| Compound | Space group | Case | Method | Volume [Å³/atom] | observed |
|---|---|---|---|---|---|
| CsRb2KH4 | P4/mmm | -3% biaxial strain in the (001) plane | HSE06 | 26.6 | - |
| rhombohedral CaPbSSe | R3m, No. 160 | - | LDA | 24.8 | - |
| monoclinic ordered Al$_{0.5}$In$_{1.5}$SiS | C2, No. 5 | - | PBEsol | 25.3 | - |
| cubic arsenic dioxide (AsO$_2$) | Im$\bar{3}$m, No. 229 | - | SCAN+rVV10 | 11.2 | AsO2 (Pnma): volume = 13.63 Å³/atom (diffraction) |